Calculated properties

Calculations on NiPd [P4/mmm] (3/3 superlattice) with MACE-MPA-0 (machine-learned potential) yield a V/N of 13.3 Å^3/atom.
With GGA-PBE, we obtain for Ta4MoWCo2 [P4/nmm] (2 + 2 superlattice) a V/N of 15.8 Å^3/atom.
With GGA-PBEsol, we obtain for Mn2AsP [P21/c] (2/2 superlattice) a V/N of 12.5 Å^3/atom.
With GGA-PBE, we obtain for MnFeNi2 [I4/mmm] a V/N of 11.8 Å^3/atom.
Calculations on ZrTi [P-6m2] (3 + 3 superlattice) with GGA-PBEsol yield a V/N of 19.5 Å^3/atom.
Calculations on Zr2MoWGe4Si4 [Pmc21] (2 + 2 superlattice) with PET-OMAD-S (machine-learned potential) yield a V/N of 15.4 Å^3/atom.
Calculations on zinc-blende InSb [F-43m] with GGA-PBE yield a V/N of 36.5 Å^3/atom. Experiment gives InSb (F-43m) a volume of 34.12 Å³/atom (diffraction).
Calculations on Al2InGaP2As2 [R3m] (1 + 1 superlattice) with SevenNet-l3i5 (machine-learned potential) yield a V/N of 23.5 Å^3/atom.
With r²SCAN, we obtain for CdHgAs4 [F222] (1/1 superlattice) a V/N of 25.7 Å^3/atom.
Calculations on TiTaMo [Imma] with GGA-PBE yield a V/N of 17.0 Å^3/atom.
Calculations on InGaPAs [Pmm2] (1/1 superlattice) with r²SCAN yield a V/N of 24.2 Å^3/atom.
Calculations on CuAu-ordered InGaP2 [P-4m2] with GFN1-xTB (tight binding) yield a V/N of 24.1 Å^3/atom.